Computed values

In experiments on KLiTe (P4/nmm), the volume is 30.12 Å³/atom (diffraction). With DFT (r2SCAN), we obtain for tetragonal potassium lithium telluride KLiTe (#129) a volume of 30.0 Å³/atom. When Zn2SiO4 (R-3) is measured, the formation enthalpy is -1636.7 kJ/mol (298 K). Calculations on Zn2SiO4 (I-42m) with DFT (PBEsol) yield a formation energy from the elements of -2.09 eV/atom. Calculations on Cd2OTe (Pnma) with SOGGA yield a lowest optical phonon frequency at Γ (imaginary shown as negative) of 18.81 cm^-1. Calculations on trigonal GaSiSb (#164) with DFT (r2SCAN) yield a formation energy from the elements of -0.01 eV/atom. With DFT (PBEsol), we obtain for orthorhombic Ba₂GeO₄ (#70) a bulk modulus B of 73 GPa. With r2SCAN+D3(BJ)+SOC, we obtain for monoclinic ZnHgCd₂TeSe₂S (#6) a formation energy from the elements of -0.59 eV/atom. Calculations on WSi3C4 (Amm2) (-4.5% biaxial strain in the (001) plane) with DFT (r2SCAN) yield a DOS near E_F (about ±0.2 eV) of 0.174 states/eV per atom, a strain energy per atom of 57.04 meV atom⁻¹ and an average in-plane stress (σ_xx + σ_yy)/2 (tensile > 0) of -19.35 GPa. With DFT (r2SCAN), we obtain for orthorhombic VAu intermetallic (#51) (remark: without LO-TO splitting) a highest optical phonon frequency at Γ of 238 cm^-1. Calculations on tetragonal Mg₃Ir₂Ag intermetallic (#123) with DFT (r2SCAN) yield an a-axis length of 3.183 Å, a lattice parameter c of 9.293 Å, a calculated density of 9.968 g/cm^3 and an average nearest-neighbour interatomic distance of 2.689 Å. Calculations on tetragonal TiAu₄ intermetallic (#87) with EAM (force field) yield a lowest optical phonon frequency at Γ (imaginary shown as negative) of 71.24 cm^-1. With DFT (LDA), we obtain for rhombohedral Al₂In₃P₃As₂ (#160) (1.5 GPa) a volume of 23.4 Å³/atom. Calculations on hexagonal TiCuZn intermetallic (#194) with DFT (PBEsol) yield a c-axis resistivity–mean free path product of 8.838 10⁻¹⁶ Ω m². With DFT (r2SCAN), we obtain for monoclinic Sn₂Ge₂Se₃Te (#6) a hole effective mass (harmonic mean over directions) of 0.365 mₑ. Calculations on rhombohedral Zn₃Be₂S₂Se₃ (#160) with DFT (PBEsol) yield a volume of 18.9 Å³/atom. With DFT (PBEsol), we obtain for orthorhombic NbRu₄Al₃ intermetallic (#47) a formation energy from the elements of -0.61 eV/atom. Calculations on tetragonal hafnium tin telluride HfSnTe₄ (#82) with LMBJ yield an average electron effective mass of 0.56 mₑ. Calculations on AgHfPd2 (P4/mmm) with DFT (PBEsol) yield a bulk modulus B of 167 GPa. Calculations on orthorhombic W₅Cu intermetallic (#65) with HISS yield a volume of 15.3 Å³/atom. Calculations on tetragonal CHN (#107) with DFT (LDA) (remark: without LO-TO splitting) yield a highest optical phonon frequency at Γ of 2851 cm^-1. Calculations on rhombohedral Y₂GeS (#166) with DFT (r2SCAN) yield a volume of 23.6 Å³/atom. Calculations on TaSi (Cmcm) with r2SCAN+rVV10+SOC yield a volume of 15.0 Å³/atom. With HSE12s, we obtain for trigonal AlIn₅N₃P₃ (#156) ([0001]–[11̄00] shear strain: +1.8%) a calculated bandgap of 0.00 eV. Calculations on hexagonal titanium gold indium carbide Ti₄AuInC₂ (#187) with MS2 yield a volume of 14.3 Å³/atom. With DFT (PBEsol), we obtain for hexagonal rubidium indium thallium selenide RbIn₂TlSe₄ (#187) ((101̄0)-plane biaxial strain: -1%) a volume of 26.8 Å³/atom. Calculations on rhombohedral magnesium bromide MgBr₂ (#166) with DFT (LDA) yield a volume of 25.0 Å³/atom. With DFT (r2SCAN), we obtain for triclinic Tl₂MgCaBrCl₅ (#1) (4 GPa) a static ε_r of 11.5. With optB88-vdW, we obtain for rhombohedral GaAl₃Sb₃P (#160) a polycrystalline longitudinal sound velocity of 4.881 km/s, a transverse sound velocity v_t of the polycrystalline aggregate of 2.836 km/s and a Θ_D (elastic) of 309.9 K. With DFT (r2SCAN), we obtain for monoclinic mercury lead bromide HgPb₂Br₄ (#12) an a-axis length of 16.51 Å, a lattice constant b of 4.453 Å, a lattice parameter c of 8.155 Å, a calculated density of 5.702 g/cm^3, an average nearest-neighbour interatomic distance of 3.031 Å and a lattice parameter β (conventional cell) of 114.8 degrees. With optPBE-vdW, we obtain for orthorhombic Rh₂Fe₂SrBaP₄ (#21) a DOS near E_F (about ±0.4 eV) of 0.489 states/eV per atom and a ΔH_mix relative to BaFeRhP₂ (I4̄m2) and SrFeRhP₂ (I4̄m2) of 6.760 meV atom⁻¹. Calculations on monoclinic ScSb₂SeS₃Br (#8) with optB88-vdW (remark: doubtful: it includes the strain energy of another functional's geometry) yield a formation energy from the elements of -1.01 eV/atom. Calculations on trigonal LiNaGeF₆ (#149) with PET-MAD-S 1.6 (machine-learned potential) yield a formation energy from the elements of -2.97 eV/atom. With DFT (PBEsol), we obtain for Hg5Se4Te (R3m) a lowest optical phonon frequency at Γ (imaginary shown as negative) of 15.92 cm^-1.